Computed values

crystal & space group & case & theory & remark & result & experimental value \\
\hline
tetragonal CaCu$_2$Al$_2$ & No. 139 & - & r²SCAN, from the optical spectrum & - & plasma energy of the free electrons 6.64 eV & - \\
rhombohedral CaTaN$_2$ & No. 166 & - & DFT-r2SCAN & - & density 8.61 g/cm³; energy above competing phases 14 meV/atom; cohesive energy 6.32 eV/atom; states at Fermi level 0.31 per eV per atom & - \\
cubic MgAu$_2$Al & No. 225 & - & DFT-r2SCAN & - & density 11.10 g/cm³; energy above competing phases 47 meV/atom; cohesive energy 3.52 eV/atom; states at Fermi level 0.25 per eV per atom & - \\
orthorhombic Cs$_2$Na$_2$ZrTe$_4$ & No. 21 & - & r²SCAN, of the electrons alone, at long wavelengths & - & birefringence 0.111; refractive index 2.023 & - \\
trigonal Pt$_3$P$_2$S$_8$ & No. 164 & - & r²SCAN+D4 & - & static dielectric constant 6.6 & - \\
orthorhombic Ra$_5$Ba & No. 65 & - & DFT-PBEsol & - & logarithmic mean energy of the phonons that couple 3.8 meV; product of λ and the phonons' mean square energy 6 meV² & - \\
monoclinic NaTlBi$_2$S$_4$ & No. 10 & - & DFT-HSE06 & - & theoretical least direct gap 0.57 eV & - \\
cubic PdAl$_2$ & No. 225 & - & DFT-PBEsol & - & resistivity at 300 K 6.2 μΩ cm & - \\
rhombohedral CoAl$_3$O$_6$ & No. 146 & - & DFT-PBEsol & - & mean linear thermal expansion at 300 K in the full quasi-harmonic approximation by PBEsol 5.7 10⁻⁶/K; share of the positive part of the expansion at 300 K that modes with a negative Grüneisen parameter cancel, by PBEsol 0.0 % & - \\
Zn2PCl & Pna21 & - & evGW0 from r²SCAN & - & least direct gap by evGW0 3.64 eV & - \\
monoclinic YCBr & No. 12 & - & r²SCAN+rVV10, for its lowest face & - & surface energy 0.12 J/m²; work function 4.51 eV & - \\
tetragonal Ca$_2$Mg$_2$Pd & No. 139 & - & DFT-r2SCAN & - & net magnetic moment 0.00 μB per atom & - \\
orthorhombic Li$_2$SiN$_2$ & No. 72 & - & DFT-r2SCAN & - & formation energy -1.05 eV per atom & - \\
trigonal NaTaSeS & No. 156 & - & DFT-r2SCAN & - & formation energy -1.20 eV per atom & - \\
K2TlAsS3 & P213 & - & r²SCAN+rVV10 & - & shear modulus 9.9 GPa; Young's modulus 25 GPa & - \\
trigonal LiLuSe$_2$ & No. 156 & - & DFT-r2SCAN & - & net magnetic moment 0.00 μB per atom & - \\
trigonal Tl$_2$SnSb$_2$Se$_6$ & No. 147 & - & r²SCAN+rVV10 & without LO-TO splitting & highest zone-center phonon frequency 234 cm⁻¹ & - \\
rhombohedral Hf$_2$C & No. 166 & - & DFT-PBEsol & - & resistivity at 300 K of a square wire 8 nm wide 35.3 μΩ cm & - \\
orthorhombic Li$_2$GeSe$_3$ & No. 36 & - & DFT-HSE06 & - & formation energy -0.89 eV per atom & - \\
hexagonal Li$_5$Si & No. 191 & - & DFT-PBEsol & - & resistivity at 300 K of a square wire 8 nm wide 40.5 μΩ cm; product of density and phonon-limited resistivity at 300 K 34.5 μΩ cm g/cm³ & - \\
hexagonal NaCoO$_2$ & No. 194 & temperature: 300 & Boltzmann equation in PET-MAD, on a structure that the potential relaxed and DFT didn't & - & mean lattice thermal conductivity at 300 K by the Boltzmann equation in a learned potential 38.33 W/(m K); lattice thermal conductivity in its best direction at 300 K by the Boltzmann equation in a learned potential 52.12 W/(m K); lattice thermal conductivity in its worst direction at 300 K by the Boltzmann equation in a learned potential 10.75 W/(m K); ratio of the best direction's lattice thermal conductivity to the worst's at 300 K by the Boltzmann equation in a learned potential 4.85; mean lattice thermal conductivity with one isotope of each element at 300 K by the Boltzmann equation in a learned potential 38.35 W/(m K); share of the lattice thermal conductivity that is tunnelling between modes at 300 K by the Boltzmann equation in a learned potential 1 % & NaCoO2 (R-3m): thermal conductivity 37 W/(m K) (in the basal plane, 300 K) \\
LiCaAlN2 & P21/c & - & DFT-r2SCAN & - & electronic permittivity 4.82; lowest optical vibration at Γ 136 cm⁻¹; highest vibration at Γ, with the longitudinal shift 773 cm⁻¹ & - \\
orthorhombic ordered In$_{0.5}$Al$_{0.5}$N & No. 26 & - & DFT-r2SCAN & - & hydrostatic piezoelectric coefficient 0.1 pC/N; least principal strain coefficient in a field along the polar axis -3.0 pC/N; largest piezoelectric shear coefficient 7.5 pC/N; largest coupling of a shear thickness vibration 5.6 % & - \\
Li2ZrAs2 & P-3m1 & - & DFT-HSE06 & - & volume 18.5 Å³ per atom & - \\